DFT results

- Sc6TeO12 (#148), hydrogen interstitial (H_i): the study of a defect (r2SCAN, against HSE06's band edges) ΔEf of the defect at midgap under optimal growth conditions for its formation 0.82 eV
- pyrazine-bridged coordination polymer [Mg(SiF6)(C4H4N2)2] strained by +2%: r2SCAN-D4 geometry with van der Waals radii free diameter of the channel bottleneck 3.70 Å
- neutral VV center in 3C-SiC with 2.7% ¹³C and 0.8% ²⁹Si under (+1.5, +1.5, 0)% strain: r2SCAN hyperfine tensors nuclear-spin memory qubits per defect center 0.530
- F–Si–Si–Cl dimers: VASP (PBE, half hole) right-atom Si 2p core level shift 0.75 eV
- ScInF6 (#148): r2SCAN+rVV10, averaged at 300 K average effective mass of holes 9.89 m₀
- La2Rh2Ga (#64): r2SCAN mass per unit volume 8.33 g cm⁻³, decomposition energy (negative if stable) 21 meV/atom, cohesive energy of the solid 5.15 eV per atom, N(EF) 0.83 per eV per atom
- Ir2Si (#62), compare: mixture: PBEsol against the same mixture PBEsol energy relative to the mixture of competing phases 32 meV/atom
- LaCoNi2 (#166): r2SCAN maximum atomic magnetic moment μ_max 1.73 μB, volume magnetization μ0M 0.34 T, Fermi-level spin polarization magnitude 30 %, lowest energy among non-FM spin configurations, referenced to FM 60 meV per magnetic atom
- BaRhPb (#62): PBE E_form -0.35 eV per atom
- Pd Σ5(310) with P: PBE grain-boundary energy γGB -0.187 J m-2, E_seg -1.65 eV per solute, energy of segregation of the least tightly bound solute -1.65 eV
- BaCuAs (#194): r2SCAN E_form -0.91 eV per atom
- gold monoselenide (AuSe) (#69): r2SCAN+D4 mass per unit volume 9.53 g cm⁻³, decomposition energy (negative if stable) -65 meV/atom, N(EF) 0.10 per eV per atom
- cobalt diphosphide (CoP2) (#58): r2SCAN theoretical E_gap 0.00 eV [observed: CoP2 (P21/c): band gap 0.34 eV (powder, temperature dependence of resistivity)]
- CsCdP3O9 (#62): r2SCAN E_form -2.29 eV per atom
- potassium iodide (KI) (#225): QSGW with the vertex fundamental gap from vertex-corrected quasiparticle self-consistent GW 6.79 eV, minimum direct band gap from QSGW with vertex corrections 6.79 eV [observed: band gap 6.3 eV]
- AgHg (001) (#51), different surface termination: r2SCAN surface energy σ 0.51 J m-2